Simulation summary

rhombohedral BiSc2AlO6 (R3), on the lattice of BiFe2AlO6 by revTPSS -> effective mass of electrons 0.83 m0
HfZrO4 (P-4m2) by DFT-PBE -> average volume per atom 11.4 Å³/atom
tetragonal K3TaNb2O9 (P4mm), +4.5% shear strain between [110] and [001] by PET-OMat-S (machine-learned potential) (remark: doubtful: the cells may differ in a second way, such as a distortion that only some of them made, so their differences needn't come from the stated change) -> strain energy Es 5.268 meV/atom
tetragonal H2O (I41/amd) by rev-vdW-DF2 -> average volume per atom 6.1 Å³/atom [observed: volume = 6.20 Å³/atom (diffraction)]
tetragonal KZnBi (P4/nmm) by HSEsol -> calculated VBM–CBM gap 0.00 eV
InGa2Al2P5 (Imm2) by vdW-DF-cx -> calculated VBM–CBM gap 1.49 eV
rhombohedral SnO2 (R32) by rigid-ion Morse (force field) -> average volume per atom 29.0 Å³/atom [observed: SnO2 (P42/mnm): volume = 11.91 Å³/atom (diffraction)]
TiZr2S6, ultrathin sheet, +1.2% uniaxial strain in its plane, at right angles to a shortest lattice vector by DFT-r2SCAN -> CBM depth below vacuum 5.60 eV